First-principles data

When AlB2-type manganese diboride is calculated with SCAN, the ΔHf is -0.31 eV atom⁻¹. In experiments on it, the formation enthalpy is -94.14 kJ/mol (298 K).
We ran optB86b-vdW on YNiGe3 (space group Cmmm) and found that its ΔHf is -0.62 eV atom⁻¹.
We ran SCAN on lead tetraborate (PbB4O7) (space group #31) and found that its ΔHf is -2.43 eV atom⁻¹. In the lab, it shows a formation enthalpy of -683 kcal/mol (polycrystal, 298 K, solution calorimetry).
We ran optB86b-vdW on zinc blende gallium nitride and found that its ΔHf is -0.59 eV atom⁻¹. Measurements on GaN (P63mc) find a formation enthalpy of -160 kJ/mol (298 K, thermochemical tables).
We ran r²SCAN on sulvanite-type copper niobium selenide and found that its ΔHf is -0.61 eV atom⁻¹.
We ran r²SCAN on KZn4(BO3)3 (space group #13) and found that its ΔHf is -2.12 eV atom⁻¹.
When Th3Si2 (space group #127) is calculated with HSE06, the ΔHf is -0.77 eV atom⁻¹. Experiment gives it a formation enthalpy of -284.9 kJ/mol (tetragonal, 298 K).
When Cr23C6 (space group Fm-3m) is calculated with r²SCAN+D3, the ΔHf is 0.07 eV atom⁻¹. In the lab, it shows a formation enthalpy of -328.4 kJ/mol (cubic, 298 K).
We ran r²SCANh on HoIr (space group #221) and found that its ΔHf is -1.02 eV atom⁻¹. Experiment gives HoIr (Pm-3m) a formation enthalpy of -161 kJ/mol (298 K, high temperature calorimetry).
We ran GGA-PBE on L12 ScPt3 and found that its ΔHf is -1.05 eV atom⁻¹. When it is measured, the formation enthalpy is -380 kJ/mol.
When PtCu3 (space group #221) is calculated with r²SCAN+D3, the ΔHf is -0.15 eV atom⁻¹. As measured, PtCu3 (Pm-3m) has a formation enthalpy of -43.19 kJ/mol, or -0.1119 eV/atom (powder, direct synthesis calorimetry).
When Ba2V2Te2O11 (space group #11) is calculated with vdW-DF-cx, the ΔHf is -2.27 eV atom⁻¹.
When Tl2O (space group R-3m) is calculated with vdW-DF2, the ΔHf is -0.77 eV atom⁻¹. In experiments on it, the formation enthalpy is -178.7 kJ/mol (298 K).
We ran r²SCAN on cobalt diphosphide (CoP2) (space group #14) and found that its ΔHf is -0.51 eV atom⁻¹.
We ran GGA-PBE on cassiterite (tin dioxide) and found that its ΔHf is -1.61 eV atom⁻¹. When it is measured, the formation enthalpy is -580.7 kJ/mol, or -2.006 eV/atom (tetragonal, 298 K).
When barium zinc fluoride (BaZnF4) (space group #36) is calculated with optB88-vdW, the ΔHf is -3.32 eV atom⁻¹.